First-principles data

Calculations on CoFe3 in P4/mmm with GGA-PBEsol (remark: without LO-TO splitting) yield an ω_max(Γ) of 287 cm⁻¹.
Calculations on double perovskite Cs2CuInBr6 with SevenNet-0 (machine-learned potential) yield a mean atomic volume of 33 Å³/atom.
Calculations on TiO2 in P3121 with SevenNet-l3i5 (machine-learned potential) yield an enthalpy of formation of -3.0 eV atom⁻¹. As measured, TiO2 (phase not stated) has a formation enthalpy of -939.7 kJ/mol, or -3.246 eV/atom (298.15 K).
With rev-vdW-DF2, we obtain for trigonal Ge2As2Te5 in P-3m1 (under biaxial strain of +2% in the (0001) plane, other dimensions fixed) a calculated minimum direct energy gap of 0.377 eV.
With CHGNet 0.3.0 (machine-learned potential), we obtain for monoclinic copper germanium sulfide (under biaxial strain of -1% in the (001) plane) a ΔE vs. the undeformed cell of 0.624 meV/atom and an average in-plane normal stress (+ tensile, − compressive) of -0.583 GPa.
Calculations on MnFe2Pd3Ni6 in Pmm2 with GGA-PBE yield an average DOS within approximately ±0.4 eV of the Fermi level of 0.734 states/eV per atom, a spin polarisation near the Fermi level of -43.69 % and a maximum local spin moment of 3.496 μ_B.
With PET-OMAD-S+D3(BJ) (machine-learned potential), we obtain for trigonal CdZnTe2 in P3m1 a mean atomic volume of 30 Å³/atom.
Calculations on orthorhombic TaVN2 in Pmm2 (uniaxially strained by -3% along [100]) with PET-OMAD-S (machine-learned potential) yield a mean atomic volume of 9 Å³/atom.
With GGA-PBE, we obtain for cubic IrCo3 in Pm-3m (remark: without LO-TO splitting) an ω_max(Γ) of 201 cm⁻¹.
With GGA-PBE, we obtain for trigonal In3Ga2AlAs6 in P3m1 an enthalpy of formation of -0.3 eV atom⁻¹.
With PW91, we obtain for AgCuCl2 in P4/mmm an enthalpy of formation of -0.3 eV atom⁻¹.
Calculations on tetragonal BaFCl in P4/nmm (under biaxial strain of -0.5% in the (100) plane) with GGA-PBEsol yield an effective mass of electrons of 0.54 mₑ.
Calculations on Mn4H5 in P-42m (on the lattice of Ti4H5) with GGA-PBE yield a net magnetization of 1.5 μB/atom.
With PET-MAD-S 1.6 (machine-learned potential), we obtain for trigonal Si6CGe5 in P3m1 (under biaxial strain of +3% in the (0001) plane) a ΔE vs. the undeformed cell of 19.23 meV/atom and an average in-plane normal stress (+ tensile, − compressive) of 5.044 GPa.
Calculations on hexagonal lithium iodate (under biaxial strain of +1% in the (0001) plane) with PW91 yield a calculated minimum direct energy gap of 2.766 eV.
With GGA-PBE, we obtain for L10 PtZn a mean atomic volume of 15 Å³/atom. As measured, it has a volume of 14.40 Å³/atom (diffraction).
With r²SCAN+SOC, we obtain for hexagonal LaTiAl4 in P6/mmm a mean atomic volume of 20 Å³/atom.
Calculations on cubic BaZrO3 (barium zirconate) in Pm-3m (constrained to the BaMoO3 lattice) with GGA-PBE yield a Hill-averaged shear modulus GH of 123.4 GPa, a polycrystalline Young's modulus (Hill) of 316.9 GPa, a C11 of 474.1 GPa, a C12 of 129.8 GPa and a C44 of 98.49 GPa. As measured, unstrained BaZrO3 (Pm-3m) has a shear modulus of 103 GPa and a Young's modulus of 240.5 GPa (polycrystal, 96% dense, 298 K).
Calculations on trigonal CdZn3S4 in P3m1 (constrained to the MgZn3S4 lattice) with GGA-PBEsol (remark: without LO-TO splitting) yield an ω_max(Γ) of 356 cm⁻¹.
Calculations on tetragonal Mg2CdZnS4 in P4mm with GGA-PBE yield an enthalpy of formation of -0.9 eV atom⁻¹.
Calculations on tetragonal Ni3Fe in I4/mmm with revPBE yield a calculated bandgap energy of 0.0 eV.
Calculations on Mg4AlNbO8 in I-4 (+2.25% shear strain between [001] and [100]) with GGA-PBE (remark: doubtful) yield a reciprocal of the direction-averaged inverse hole effective mass of 2.977 mₑ.
With GGA-PBE, we obtain for cubic Y3ScMg4 in Im-3m a mean atomic volume of 26 Å³/atom.
With GGA-PBE, we obtain for cubic BP (boron phosphide) in F-43m (constrained to the BAs lattice) a mean high-frequency relative permittivity of 9.421, a direction-averaged n(0) of 3.069 and a birefringence (ne − no) of 0.000. Experiment gives unstrained BP (F-43m) a refractive index of 3.1 (at 589 nm). Experiment gives unstrained BP (zinc-blende, F-43m) an electronic permittivity of 8.2.
Calculations on tetragonal Li2Be2GeS in P4mm with SevenNet-0 (machine-learned potential) yield a lowest zone-centre optic mode frequency (negative when imaginary) of -216.6 cm⁻¹.
With MACE-MPA-0 (machine-learned potential), we obtain for trigonal Mg4GeSiO8 in P3m1 (remark: without LO-TO splitting) an ω_max(Γ) of 894 cm⁻¹.
Calculations on HfTi2Nb3N6 in C2/m (+2% uniaxial strain along [001]) with GGA-PBE yield a calculated bandgap energy of 0.0 eV.
With r²SCAN, we obtain for monoclinic W3Mo in P2/m a calculated bandgap energy of 0.0 eV.
With MACE-MPA-0 (machine-learned potential), we obtain for orthorhombic NiSi (nickel monosilicide) in Pmmn (at 4 GPa) (remark: doubtful: it relaxed to a cell whose proportions differ from the given one's by over 8%; without LO-TO splitting) an ω_max(Γ) of 356 cm⁻¹. Experiment gives NiSi (Pnma) a highest zone-centre phonon of 398 cm⁻¹ (film, Raman scattering at room temperature).
With GGA-PBEsol, we obtain for MnFe6Pt2Pd in P4mm (+1% uniaxial strain along [001]) a mean ε_trans of -0.416 %.
Calculations on hexagonal HfMoN2 in P-6m2 (under biaxial strain of -2% in the (0001) plane) with GGA-PBE yield an average DOS within approximately ±0.2 eV of the Fermi level of 0.551 states/eV per atom, a ΔE vs. the undeformed cell of 13.33 meV/atom and an average in-plane normal stress (+ tensile, − compressive) of -9.586 GPa.
Calculations on PdAuPb4Sb4 in C222 with GGA-PBEsol yield an average DOS within approximately ±0.2 eV of the Fermi level of 0.480 states/eV per atom.